Computed values

HSEsol run on MoVSeTe3 [P3m1] finished: calculated E_g = 0.00 eV
hybrid DFT (HSE06) run on Se [P3_121] finished: calculated E_g = 1.03 eV [lab value: band gap 1.8 eV (hexagonal selenium, quoted experimental value)]